DFT results

CScMo (space group P3m1)
functional: DFT-r2SCAN
E_form: -0.31 eV atom⁻¹

Sr2PdO3 (space group Immm)
functional: MACE-MPA-0 (machine-learned potential)
E_form: -2.18 eV atom⁻¹

MgY2Ni9 (space group R3m)
functional: DFT-PBEsol
E_form: -0.35 eV atom⁻¹

Pt2Cu3Au3 (space group Pm), Pm order with 33% unlike pairs
functional: DFT-PBEsol
E_form: -0.03 eV atom⁻¹

Cs3TaSe4 (space group I-42m)
functional: GAM
E_form: -0.90 eV atom⁻¹

In2B2PAs3 (space group Cm)
functional: DFT-r2SCAN
E_form: 0.09 eV atom⁻¹

Zr3GeN (space group Cmcm)
functional: DFT-r2SCAN
E_form: -1.31 eV atom⁻¹

TaCu5 (space group P4/mmm)
functional: DFT-PBEsol
E_form: 0.06 eV atom⁻¹

ε-Ag3Sn (space group Pmmn)
functional: DFT-HSE06
remark: doubtful: it includes the strain energy of another functional's geometry
E_form: -0.03 eV atom⁻¹
expt.: formation enthalpy = -18.76 kJ/mol, or -0.04862 eV/atom (298.15 K, solid-state EMF at 327-427 K)

FePt5 (space group Cmmm)
functional: PET-OMat-S (machine-learned potential)
E_form: -0.16 eV atom⁻¹

ZrRhPdAg (space group Pmmm)
functional: DFT-PBEsol
E_form: -0.59 eV atom⁻¹

Co2AgCu (space group P4mm)
functional: DFT (LDA)
E_form: 0.20 eV atom⁻¹

GeSiC (space group P-3m1)
functional: r2SCAN+rVV10
E_form: 0.14 eV atom⁻¹

Sc3Te2Se2 (space group C2/m)
functional: PET-OMat-S (machine-learned potential)
E_form: -1.47 eV atom⁻¹

Mn2GeAl (space group P4/mmm)
functional: MACE-MPA-0 (machine-learned potential)
E_form: -0.15 eV atom⁻¹

ThCuPO (space group P4/nmm)
functional: BEEF-vdW
remark: doubtful: it includes the strain energy of another functional's geometry
E_form: -2.03 eV atom⁻¹

ordered Ba0.75Sr0.25Po (space group Pm-3m)
functional: DFT-HSE06
E_form: -1.79 eV atom⁻¹

half-Heusler DyAuPb
functional: MACE-MPA-0 (machine-learned potential)
E_form: -0.69 eV atom⁻¹

TiNiPtAl (space group F-43m)
functional: DFT-r2SCAN
E_form: -0.85 eV atom⁻¹

Ti2RuSi2 (space group P4/mbm)
functional: revTPSS
remark: doubtful: it includes the strain energy of another functional's geometry
E_form: -0.86 eV atom⁻¹

Pb2HgZn2Te5 (space group R3m)
functional: DFT-r2SCAN
E_form: -0.35 eV atom⁻¹

Ba3Pd2Zn2 (space group Immm)
functional: PET-OMat-S (machine-learned potential)
E_form: -0.44 eV atom⁻¹

ordered Ba0.8Ca0.2O (space group I4/m)
functional: DFT-r2SCAN
E_form: -2.84 eV atom⁻¹

Fe2CoNiGe8 (space group Immm)
functional: DFT-PBEsol
E_form: -0.10 eV atom⁻¹